## Li₂SiO₃ in C2/m, No. 12
r2SCAN meta-GGA results
density: 3.33 g/cm³
energy above competing phases: 74 meV/atom
cohesive energy: 5.38 eV/atom
lab value: Li2SiO3 (Cmc21): density = 2.52 g/cm³

## Li-Mg-Ga compound Li₅Mg₅Ga₂ in C2/m, No. 12
r2SCAN meta-GGA results
ratio of the second-greatest to the greatest of the three principal plasma energies: 0.93
share of sunlight that a flat surface absorbs: 26 %
transmittance of daylight through a film 200 nm thick: 0.00 %
plasmonic quality −ε1/ε2 at 555 nm: 1.22
reflectance at 555 nm: 77 %
contrast of the reflectance between polarisations at 555 nm: 4 points

## nickel palladium antimonide Ni₂PdSb in I4/mmm, No. 139
r2SCAN meta-GGA results
volume: 14 Å³/atom

## nickel gallium oxide NiGa₁₂O₁₉ in R3̄, No. 148, temperature: 300
DFT (PBEsol) results
share of the heat-carrying phonons' scattering that is by four-phonon collisions at 300 K by the Boltzmann equation in PBEsol: 15.4 %
free path beyond which half of the heat is carried at 300 K by the Boltzmann equation in PBEsol: 67.3 nm

## molybdenum oxide MoO₂ in Pbcn, No. 60
DFT (PBEsol) results
volume: 11 Å³/atom
lab value: MoO2 (P21/c): volume = 10.83 Å³/atom (diffraction)

## Zn2MnF6 in I4/m
r²SCAN+U results
largest atomic moment: 4.26 μB
magnetisation: 0.00 T
lead of parallel spins over the best other order: -12 meV per magnetic atom

## SnSb₂Te₄ in P6₃mc, No. 186, temperature: 600, bands: hse06, carriers: holes, doping: 19
phonons at Γ and the response to a field (r²SCAN+rVV10) results
static permittivity, as AMSET was given it: 208.4
polar phonon's effective energy: 17 meV

## Fe3AlTe2 in P63/mmc
DFT (PBEsol) results
remark: the magnetic order is undecided
largest atomic moment: 2.16 μB
magnetisation: 0.59 T
size of the spin polarisation at Fermi level: 28 %
lead of parallel spins over the best other order: 2 meV per magnetic atom

## GaBa₂PSe₂ in Pnma, No. 62
r2SCAN meta-GGA results
bulk modulus: 41 GPa

## PtRh₃Y₃LaSbTe₃ in Amm2, No. 38, temperature: 600, bands: hse06, carriers: holes, doping: 19
r²SCAN's bands fitted to HSE06's (with spin-orbit coupling) results
band gap of the bands used, in HSE06 with spin-orbit coupling: 0.73 eV

## aluminum vanadium oxide AlVO₄ in C2/m, No. 12
r²SCAN+U results
volume: 11 Å³/atom

## Cs5RbIn2Bi2As2 in C2/m, (100) surface
r²SCAN+rVV10 results
surface energy: 0.2 J/m2

## MgGa12O19 in R-3
HSE06 hybrid DFT results
computed least direct gap: 4.17 eV
computed band gap with spin-orbit coupling: 4.14 eV

## vanadium tungsten silicide V₅W₅Si₆ in Cm, No. 8
phonons alone in r²SCAN, at 300 K results
mean free path of electrons at 300 K in r2SCAN: 1.8 nm

## half-Heusler ScPtSb in F-43m
phonons at Γ and the response to a field (r²SCAN) results
static permittivity, as AMSET was given it: 18.7
polar phonon's effective energy: 24 meV

## BaB₂N₂F₂ in P3̄, No. 147
r²SCAN+rVV10 results
density: 3.94 g/cm³
energy above competing phases: 33 meV/atom
cohesive energy: 6.30 eV/atom